DFT results

DFT-r2SCAN run on MoCrB₄ (P6/mmm) finished: elastic shear modulus = 196.7 GPa, Young's modulus = 474 GPa
DFT-HSE06 run on Rb2HgNiCl6 (I4/mmm) finished: volume = 26.8 Å^3/atom
DFT-r2SCAN run on Cu(OH)Cl (P2₁/c) finished: transport spin polarization for the optimal current direction = 0.0 %, maximal altermagnetic spin-splitting energy = 0.00 eV, mean altermagnetic band splitting = 0.000 eV, energy of the lowest non-altermagnetic order relative to the lowest altermagnetic order = -2.0 meV per magnetic atom
r2SCAN+rVV10 run on Mn₂SnSe₄ (Cmmm) finished: max. atomic moment = 4.35 μ_B, μ_0M_s = 0.00 T, magnitude of the spin polarization at the Fermi level = 0.0 %, energy by which FM order is favored over the best competing order = -68 meV per magnetic atom
DFT-PBEsol run on Sr₃Ag₂H₉ (P-3m1) finished: magnetic moment per atom = 0.00 μB per atom
DFT-HSE06 run on BaLu₂F₈ (C2/m) finished: calculated smallest direct band-gap energy Eg,dir = 9.60 eV
DFT-r2SCAN run on V₃Sn₂Se₂ (C2) finished: magnetic moment per atom = 0.00 μB per atom
DFT-r2SCAN run on CaGdTi₂O₆ (Pmn2₁) finished: volume = 11.4 Å^3/atom
r2SCAN+rVV10 run on BiGaSe₂ (R-3m) finished: ΔHf = -0.35 eV/atom
PBE0 run on lead hexafluorozirconate (Cmme) finished: calculated band gap = 7.23 eV
DFT-r2SCAN run on BaV2F6 (P63/mcm) finished: volume = 16.1 Å^3/atom
DFT-r2SCAN run on TlZrF₆ (R-3) finished: magnetic moment per atom = 0.00 μB per atom
DFT-r2SCAN run on Mn₃Co₄Ge (I4/mmm) finished: max. atomic moment = 3.09 μ_B, μ_0M_s = 1.65 T, magnitude of the spin polarization at the Fermi level = 91 %, energy by which FM order is favored over the best competing order = 105 meV per magnetic atom
r2SCAN+U run on HgGa₂CrCl₈ (P-1) finished: volume = 28.4 Å^3/atom
DFT-r2SCAN run on SrIrSi (P4/nmm) finished: D_calc = 6.91 g/cm3, energy relative to competing phases = -25 meV atom⁻¹, atomisation energy per atom = 5.35 eV/atom, density of states at the Fermi energy = 0.45 per eV per atom
derived from G0W0@HSE06 run on BaPtF₅ (P-1) finished: G0W0 correction to the HSE06 band gap = 2.53 eV
r2SCAN+U+rVV10 run on MnZrI₆ (P-31c) finished: D_calc = 4.99 g/cm3, energy relative to competing phases = -3 meV atom⁻¹
DFT-PBEsol run on LuCoO3 perovskite (Pnma) finished: volume = 9.8 Å^3/atom; vs lab value: volume = 10.01 Å³/atom (diffraction)
DFT-r2SCAN run on RbAl(SeO4)2 (P-3m1) finished: D_calc = 3.46 g/cm3, energy relative to competing phases = 62 meV atom⁻¹, atomisation energy per atom = 4.12 eV/atom
DFT-r2SCAN run on UNiOs (Imma) finished: ΔHf = -0.26 eV/atom
r2SCAN+U run on Rb2LiCoF6 (R-3m) finished: volume = 13.8 Å^3/atom
r2SCAN+U run on CdMn₃O₄ (P-43m) finished: volume = 14.0 Å^3/atom
DFT-PBE run on Ni3Re4O12 (Im-3) finished: bulk modulus K = 255 GPa
DFT-r2SCAN run on Li₂TiVO₄ (P-1) finished: D_calc = 4.25 g/cm3, energy relative to competing phases = -15 meV atom⁻¹, atomisation energy per atom = 5.73 eV/atom
r2SCANh run on Lu₂BiZrO₄ (P4/mmm) finished: calculated band gap = 0.00 eV
DFT-r2SCAN run on CsCuF₄ (P4/mmm) finished: VB-edge F(p) orbital fraction = 66 %
DFT-PBE run on Rb₂NaMoF₆ (Fm-3m) finished: D_calc = 3.97 g/cm3, energy relative to competing phases = -17 meV atom⁻¹, atomisation energy per atom = 4.23 eV/atom; vs lab value: density = 4.13 g/cm³ (elpasolite, powder)
r2SCAN+rVV10 run on Lu2CI2 (R-3m) finished: volume = 25.1 Å^3/atom
r2SCAN+U run on Mg4Mn5V6O24 (I-4) finished: D_calc = 3.82 g/cm3, energy relative to competing phases = 6 meV atom⁻¹
DFT-r2SCAN run on U4Be2C3 (R-3m) finished: volume = 13.1 Å^3/atom
GW (G0W0@r2SCAN) run on RbBr₂F (P4/mmm) finished: calculated band gap = 4.33 eV
r2SCAN+rVV10 run on SnTa₂MoS₆ (P6₃22) finished: volume = 20.4 Å^3/atom